Calculated properties

We ran r²SCANh on GaAg40Sb7S32 [Cm, no. 8] and found that its theoretical band gap is 1.56 eV.
We ran hybrid DFT (HSE06) on Er2SrO4 [Pnma, no. 62] (remark: 4f levels left out) and found that its theoretical band gap is 5.33 eV.
We ran r²SCAN0 on OsPt7Pd8F48 [R-3, no. 148] and found that its theoretical band gap is 2.80 eV.
When spinel In5CuS8 is calculated with hybrid DFT (HSE06), the theoretical band gap is 1.08 eV. Experimentally, In5CuS8 (alloy, Fd-3m) has a band gap of 1.5 eV (optical gap).
When AlAgP2Se6 [C2, no. 5] is calculated with HSE06+D3, the theoretical band gap is 2.05 eV. Measurements on AlAgP2Se6 (monoclinic) find a band gap of 2.42 eV.
When Ga4SnAs2S [I-42m] is calculated with hybrid DFT (HSE06), the theoretical band gap is 1.10 eV.
When Al2Ag2TeS3 [C2, no. 5] is calculated with an optimally tuned hybrid with spin-orbit coupling, the theoretical band gap is 3.16 eV.
We ran DFT (r2SCAN) on OsTaZr [Imma, no. 74] and found that its theoretical band gap is 0.00 eV.
We ran DFT (r2SCAN) on PuSb3 [C2/m, no. 12] and found that its theoretical band gap is 0.00 eV.
We ran r²SCAN+rVV10 on cinnabar (HgS) [P3221] and found that its theoretical band gap is 1.64 eV. When it is measured, the band gap is 2.0 eV.
When Cr2F5 [C2/c, no. 15] is calculated with r²SCAN+U, the theoretical band gap is 1.18 eV.
When Cd3HgTe4 [I-42m, no. 121] is calculated with hybrid DFT (HSE06), the theoretical band gap is 1.14 eV. In the lab, Cd0.75Hg0.25Te (alloy, F-43m) shows an optical gap of 1.03 eV (film, electrodeposited, annealed at 300 C, optical absorption).
We ran r²SCAN+rVV10 on WVSe4 [Pmmn, no. 59] and found that its theoretical band gap is 0.17 eV.
When Au2BaO4 [I4_1/a, no. 88] (start: r²SCAN) is calculated with GW (G0W0@r²SCAN), the theoretical band gap is 3.16 eV.
When L12 Al3Ho is calculated with DFT (r2SCAN) (remark: 4f levels left out), the theoretical band gap is 0.00 eV.
We ran HSE06 with spin-orbit coupling on PbTeSe3 [Pnma, no. 62] and found that its theoretical band gap is 0.35 eV.